Calculated properties

TlBi [Pm-3m, #221] by GGA-PBEsol -> formation energy 0.1 eV per atom
Fe2Co [R32, #155], (0001)-plane biaxial strain: -1.5% by MEAM (force field) -> energy relative to the unstrained cell 5.918 meV/atom, mean in-plane stress, positive in tension -5.714 GPa
WMoTe4 [P-6m2, #187] by LDA+SOC -> bulk modulus 45 GPa
HgZnSe2 [P3m1], at 1.5 GPa by PET-MAD-S 1.6 (machine-learned potential) -> volume 25 Å³ per atom
PbSiO3 [Pm-3m], -0.8% biaxial strain in the (111) plane by PET-OMat-S (machine-learned potential) -> volume 10 Å³ per atom [experimental value: unstrained PbSiO3 (P2/c): volume 14.79 Å³/atom (diffraction)]
NiAgSi4 [P4/mmm], -3% biaxial strain in the (001) plane, other dimensions held by GGA-PBEsol -> mean distance to the nearest neighbour 2.355 Å, shortest distance from Ag to its first shell of neighbours 2.596 Å, longest distance from Ag to its first shell of neighbours 2.596 Å
CdMg4S4Te [R3m, #160], (0001)-plane biaxial strain: +2% by PET-OMAD-S+D3(BJ) (machine-learned potential) -> volume 24 Å³ per atom
tetragonal ZrO2 by optB88-vdW -> shear modulus (Hill average) 60.19 GPa, Young's modulus (Hill average) 161.9 GPa, elastic constant C11 345.5 GPa, elastic constant C12 213.0 GPa, elastic constant C13 56.54 GPa [experimental value: Young's modulus 205 GPa (298 K, partially stabilised with 3 mol% Y2O3); ZrO2 (monoclinic, P21/c): shear modulus 96.5 GPa]
3R-InSe, +1% axial strain in the [0001] direction by PBE0@PBE -> calculated smallest direct gap 1.213 eV [experimental value: unstrained InSe (rhombohedral, R3m): smallest direct gap 1.35 eV]
LiVF4 [I41/a, #88], ferromagnetically ordered by r²SCAN -> largest spin moment on one atom 1.850 μB
TiSe2, 2D sheet, strained +1% along both in-plane axes by GGA-PBEsol -> work function 5.4 eV
YbMg2Bi2 [P-3m1], -2.4% biaxial strain in the (0001) plane by GGA-PBE -> lowest optical phonon at the zone centre (negative if imaginary) 58.18 cm⁻¹
TiPt3Se8 [C2/m], +2.4% biaxial strain in the (100) plane by r²SCAN+D3(BJ) -> volume 22 Å³ per atom
ScAlN2 [R3m, #160] by PW91 -> calculated smallest direct gap 3.206 eV
Co3Cu4 [R-3m, #166] by GGA-PBEsol -> formation energy 0.1 eV per atom
MnSe2O6 [P21/c], +3% uniaxial strain along [001] by r²SCAN (remark: doubtful) -> calculated band gap 2.0 eV
CuNi2I6, 2D sheet by HSE (remark: doubtful: the k-mesh, or the interpolation on it, may be too coarse) -> net magnetic moment 0.4 μB per atom
Pt4SiGe3 [Pm, #6] by PET-OMat-S (machine-learned potential) -> bulk modulus 149 GPa
LiF, (001)-plane biaxial strain: -0.5% by r²SCAN -> volume 8 Å³ per atom [experimental value: unstrained LiF (Fm-3m): volume 8.17 Å³/atom (diffraction)]
GaBO2S [Ima2, #46], [010], [001] shear strain component = +2.4% by GGA-PBEsol -> mean electron effective mass 0.36 electron masses
WMoSe4, sheet by HSE -> calculated smallest direct gap 2.085 eV
Hg5STe4 [R3m, #160], with the lattice vectors of Cd5STe4 by GGA-PBEsol (remark: doubtful) -> density of states within about 0.2 eV of the Fermi level 0.053 states/eV per atom
TaAsCl [R3m], at 2 GPa by PBE+D3(BJ) -> density of states within about 0.2 eV of the Fermi level 0.467 states/eV per atom
CdZn4S5 [R3m, #160] by GGA-PBEsol -> volume 20 Å³ per atom
Pt2Ni2Ga3Al3 [Pm], -1.5% biaxial strain in the (001) plane by GGA-PBE -> calculated band gap 0.0 eV
Hf4ZrN5 [R-3m] by GGA-PBEsol -> lattice constant a 3.180 Å, lattice constant c 39.12 Å, density 12.73 g/cm³, mean distance to the nearest neighbour 2.241 Å, shortest distance from Hf to its first shell of neighbours 2.221 Å, longest distance from Hf to its first shell of neighbours 2.253 Å
C [R-3m, #166], initial symmetry R-3m, configuration 2 by GFN1-xTB (tight binding) -> volume 9 Å³ per atom [experimental value: C (Fd-3m): volume 5.67 Å³/atom (283 K, diffraction)]
LiZnAuSn [F-43m] by DFT-LDA -> density of states within about 0.2 eV of the Fermi level 0.252 states/eV per atom, mean Fermi velocity 10.34 10⁵ m/s
MoAu7 [Fm-3m] by r²SCAN -> density of states within about 0.2 eV of the Fermi level 0.388 states/eV per atom, spin polarisation near the Fermi level -22.93 %, largest spin moment on one atom 2.808 μB
Au2InAl3 [Fmm2, #42] by GGA-PBEsol -> volume 18 Å³ per atom
Ru3HgC [Pm-3m] by PET-OMat-S (machine-learned potential) (remark: without LO-TO splitting) -> highest zone-center phonon frequency 424 cm⁻¹
L12 LuAl3 [Pm-3m, #221], with the lattice vectors of LuGa3 by MACE-MPA-0 (machine-learned potential) -> longitudinal speed of sound in a polycrystal 5.206 km/s, transverse speed of sound in a polycrystal 3.221 km/s, elastic Debye temperature 398.9 K